Simulation summary

KYSeS (C2/m) by PBEsol (remark: doubtful: it relaxed to a cell whose proportions differ from the given one's by over 8%) => cell volume per atom 26.9 Å³/atom
V3CrB2 (Fmm2) by HSE06 => cell volume per atom 9.9 Å³/atom
K2ZrTeO6 (Fm-3m) by SevenNet-0 (machine-learned potential) => cell volume per atom 13.5 Å³/atom
HfZr2C3 (P3m1), +1.6% equibiaxial strain in (0001) by HSE06 => cell volume per atom 16.5 Å³/atom
GeO2 (Ima2) by PET-OMAD-S+D3(BJ) (machine-learned potential) => cell volume per atom 18.5 Å³/atom [expt.: GeO2 (P42/mnm): volume = 9.21 Å³/atom (diffraction)]
CsInBr3 (Fm-3m) by SevenNet-0 (machine-learned potential) => cell volume per atom 39.9 Å³/atom
K3YNb2O8 (P-3m1) by PBEsol => cell volume per atom 17.4 Å³/atom
Mo3Ru (Immm) by SevenNet-l3i5 (machine-learned potential) => cell volume per atom 15.5 Å³/atom
HfWTi2C4 (Pmmm) by r²SCAN => cell volume per atom 10.7 Å³/atom
AuPd2Zn (P4/mmm) by PBEsol => cell volume per atom 14.9 Å³/atom
SiGe3N4O2 (P1) by r²SCAN+D3(BJ)-ATM => cell volume per atom 12.6 Å³/atom
Rb2CrH5 (P4/mmm) by PET-OMat-S (machine-learned potential) (remark: not the ground state) => cell volume per atom 18.4 Å³/atom
TiMoSi2C4 (P3m1), at 8 GPa by PBEsol => cell volume per atom 11.1 Å³/atom
YScSeS (Pm) by r²SCAN => cell volume per atom 20.9 Å³/atom
4H-Ag, uniaxial strain ε = +2.4% along [11-20] by PBEsol => cell volume per atom 16.8 Å³/atom [expt.: unstrained Ag (P63/mmc): volume = 18.04 Å³/atom (diffraction)]
In4AlP4Sb (Imm2) by GFN1-xTB (tight binding) => cell volume per atom 26.4 Å³/atom
Ti3Fe2Ga3 (P-62m) by BEEF-vdW => cell volume per atom 14.6 Å³/atom
BaCuSn3 (I4mm) by TM => cell volume per atom 25.8 Å³/atom
Cu2Ga2Ge (P-3m1) by LDA => cell volume per atom 14.9 Å³/atom
Pb4S3O5 (P1) by LDA => cell volume per atom 17.4 Å³/atom
A15 Cr3Si by SevenNet-0 (machine-learned potential) => cell volume per atom 11.5 Å³/atom [expt.: volume = 11.81 Å³/atom (diffraction)]
Sc3C2 (R-3m) by r²SCAN => cell volume per atom 16.8 Å³/atom
CsAgAsCl6 (C2), uniaxial strain ε = -0.5% along [001] by r²SCAN+SOC => cell volume per atom 33.8 Å³/atom
LaZn2Al2 (I4/mmm) by r²SCAN-L => cell volume per atom 19.6 Å³/atom [expt.: volume = 20.29 Å³/atom (diffraction)]